First-principles data

Within r2SCAN+D4, Ga2BP3 (space group Imm2) (+3% biaxial strain in the (001) plane) (remark: without LO-TO splitting) is found to have a highest zone-center phonon of 668 cm⁻¹.
SrAuBi (space group P6₃/mmc) was studied in DFT (r2SCAN) (remark: without LO-TO splitting), where its highest zone-center phonon equals 124 cm⁻¹.
Sb2Se2Te (space group R-3m) (+2% biaxial strain in the (0001) plane) was studied in r2SCAN+rVV10 (remark: without LO-TO splitting), where its highest zone-center phonon equals 186 cm⁻¹.
RuFe (space group Cmmm) was studied in SevenNet-l3i5 (machine-learned potential) (remark: without LO-TO splitting), where its highest zone-center phonon equals 283 cm⁻¹.
Within PET-OMat-S (machine-learned potential), PtPd₂GaAl₂ (space group Cmmm) (remark: without LO-TO splitting) is found to have a highest zone-center phonon of 288 cm⁻¹.
Within DFT (PBE), AuZr₂ (space group I4/mmm) (with the lattice vectors of CuZr₂) (remark: without LO-TO splitting) is found to have a highest zone-center phonon of 235 cm⁻¹.
Within rev-vdW-DF2, a sheet of PtS (remark: without LO-TO splitting) is found to have a highest zone-center phonon of 324 cm⁻¹.
Within MACE-MPA-0 (machine-learned potential), SnHfSiO₆ (space group P2) (remark: without LO-TO splitting) is found to have a highest zone-center phonon of 957 cm⁻¹.
MgCd₃Zn₂O₆ (space group P3m1) was studied in DFT (PBE) (remark: without LO-TO splitting), where its highest zone-center phonon equals 574 cm⁻¹.
ordered Ga₀.₇₅Al₀.₂₅P (space group Pmm2) (under +1.12% shear between [100] and [010]) was studied in DFT (PBEsol) (remark: without LO-TO splitting), where its highest zone-center phonon equals 442 cm⁻¹.
Within DFT (PBE), zinc-blende Si₀.₅Ge₀.₅ (remark: without LO-TO splitting) is found to have a highest zone-center phonon of 400 cm⁻¹. When Si0.5Ge0.5 (diamond-type random alloy, Fd-3m) is measured, the highest zone-centre phonon is 490 cm⁻¹ (film, 300 K, Raman scattering).
Ta₇W (space group Im-3m) was studied in EAM (force field) (remark: without LO-TO splitting), where its highest zone-center phonon equals 176 cm⁻¹.
Within PET-OMat-S (machine-learned potential), PbBi2Te4 (space group I-4m2) (remark: without LO-TO splitting) is found to have a highest zone-center phonon of 109 cm⁻¹.
spinel zinc thioaluminate was studied in DFT-LDA (remark: without LO-TO splitting), where its highest zone-center phonon equals 457 cm⁻¹.
Within DFT (PBEsol), a sheet of MgGeI₄ (with the lattice vectors of CdGeI₄) (remark: without LO-TO splitting) is found to have a highest zone-center phonon of 243 cm⁻¹.
2H-silicon carbide (+2% equibiaxial strain in (11-20), other strain components zero) was studied in GFN1-xTB (tight binding) (remark: without LO-TO splitting), where its highest zone-center phonon equals 661 cm⁻¹. In experiments on unstrained SiC (3C (zinc blende), F-43m), the highest zone-centre phonon is 797.5 cm⁻¹ (292 K, FTIR reflectance).